Calculated properties

Ni<sub>3</sub>(BO<sub>3</sub>)<sub>2</sub> in Pnnm, #58 by r2SCAN0 => spin magnetic moment of Ni 1.76 μ_B
pyrite-type NiS<sub>2</sub>, r²SCAN-relaxed geometry by G0W0 from r2SCAN+U => calculated direct gap E<sub>g</sub>^dir 2.47 eV
chalcopyrite CuGaSe<sub>2</sub> by r²SCAN => rigidity modulus μ of the isotropic aggregate 32.2 GPa, isotropic Young's modulus 83.8 GPa, C<sub>12</sub> 56.1 GPa, C<sub>13</sub> 56.8 GPa, C<sub>33</sub> 97.3 GPa, C<sub>66</sub> 44.4 GPa
CsTmZnTe<sub>3</sub> in Cmcm, #63, at the r2SCAN+rVV10 geometry by PBEsol-1/2 (remark: 4f levels left out) => calculated bandgap energy 2.52 eV
MnP-type CrAs by revPBE => K<sub>0</sub> 78 GPa
rutile NiF<sub>2</sub> in P4<sub>2</sub>/mnm, #136 by LAK => calculated bandgap energy 3.51 eV; vs experimental value: band gap = 9.0 eV
GaN by PBE0 => static relative permittivity 9.5; vs experimental value: static permittivity = 8.9 (wurtzite, 298 K)
TlBiTe<sub>2</sub> in R-3m, #166 by r2SCAN+D4 => volume per atom 36.0 Å³ per atom
KFeO<sub>2</sub> in Pbca, #61 by r2SCAN0 => volume per atom 15.4 Å³ per atom; vs experimental value: volume = 15.55 Å³/atom (diffraction)
K<sub>3</sub>NaSn<sub>3</sub>Se<sub>8</sub> in P4/nbm, #125 by r²SCAN => volume per atom 31.2 Å³ per atom
1T-HfTe2 in P-3m1 by r²SCAN => energy required to separate the solid into free neutral atoms 4.65 eV/atom
perovskite YTiO<sub>3</sub> by PBE+D3 => spin magnetic moment of Ti 0.62 μ_B; vs experimental value: ordered moment = 0.77 μB (powder, for Ti, low temperature, neutron diffraction)
hexagonal Laves phase TaFe<sub>2</sub> by PET-OMat (a learned potential that was trained on PBE), at its own relaxed structure and not DFT's => volume per atom 12.9 Å³ per atom
type-II clathrate Na<sub>3</sub>Si<sub>17</sub> by OFR2 => cell parameter a 14.681 Å; vs experimental value: a = 14.717 Å (single crystal, X-ray diffraction from)
Y2C electride in R-3m by r²SCAN => unit cell dimension c 18.407 Å; vs experimental value: a = 3.625, c = 17.964 Å (diffraction)
defect chalcopyrite CdIn2Te4 in I-4 by r2SCAN+D4 => cell parameter a 6.317 Å, unit cell dimension c 12.511 Å; vs experimental value: a = 6.205, c = 12.401 Å (X-ray diffraction)
Na2MoO4 in Fd-3m by revPBE+D3 (remark: of the electrons alone, at long wavelengths) => refractive index 1.69, birefringence 0.000; vs experimental value: refractive index = 1.714 (powder, at 589 nm, grain immersion)
pyrite FeS<sub>2</sub> in Pa-3, #205 by revPBE+D3 => formation enthalpy -0.76 eV/atom; vs experimental value: formation enthalpy = -42.6 kcal/mol, or -0.616 eV/atom (pyrite, 298 K)
cubic CdIn<sub>2</sub>S<sub>4</sub> by LAK => volume per atom 24.0 Å³ per atom; vs experimental value: volume = 22.48 Å³/atom (diffraction)
kalininite (ZnCr<sub>2</sub>S<sub>4</sub>) by MS2 => cell parameter a 9.982 Å; vs experimental value: a = 9.974 Å (diffraction)
beta-MnS in F-43m by PBE0 => zone-centre transverse optical phonon frequency 279 1/cm
antifluorite Na2S in Fm-3m by r2SCAN+rVV10 => cell parameter a 6.484 Å; vs experimental value: a = 6.53 Å (fluorite, X-ray diffraction)
Ba<sub>2</sub>In<sub>2</sub>Se<sub>5</sub> in Pbca, #61, at the r2SCAN+rVV10 geometry by HSE => calculated bandgap energy 2.35 eV
CoBr2 in P-3m1 by r2SCAN+D3 (remark: D3 may have made this false) => spin magnetic moment of Co 2.58 μ_B; vs experimental value: ordered moment = 2.8 μB (hexagonal, for Co, neutron diffraction)
C16 Zr<sub>2</sub>Ni by optB86b-vdW => net spin moment 0.00 Bohr magnetons per atom
B2 YMg by B3LYP => rigidity modulus μ of the isotropic aggregate 23.8 GPa, isotropic Young's modulus 60.3 GPa, Poisson's ratio (polycrystalline average) 0.267, C<sub>11</sub> 57.6 GPa, C<sub>12</sub> 35.8 GPa, C<sub>13</sub> 35.8 GPa; vs experimental value: shear modulus = 26.8 GPa (Voigt average from measured stiffnesses), C11 = 53.3 GPa, C12 = 36.4 GPa
Na<sub>2</sub>In<sub>2</sub>SiS<sub>6</sub> in Cc, #9 by rev-vdW-DF2 => volume per atom 24.9 Å³ per atom; vs experimental value: volume = 24.43 Å³/atom (293 K, diffraction)
K2Hg(CN)4 in Fd-3m by GGA-PBE => volume per atom 25.0 Å³ per atom; vs experimental value: volume = 23.61 Å³/atom (diffraction)
CaB6 in Pm-3m by r2SCAN0 => C<sub>33</sub> 471 GPa, C<sub>44</sub> 48.5 GPa, C<sub>66</sub> 48.5 GPa
Sr<sub>2</sub>CuO<sub>2</sub>Cl<sub>2</sub> in I4/mmm, #139 by HSEsol => static relative permittivity 9.6; vs experimental value: static permittivity = 8.3 (quoted experimental value)
Nb<sub>2</sub>SnC MAX phase by B3LYP => K<sub>0</sub> 163 GPa; vs experimental value: bulk modulus = 180 GPa (MAX phase)
BaHo<sub>2</sub>ZnO<sub>5</sub> in Pnma, #62 by B3LYP => formation enthalpy -3.15 eV/atom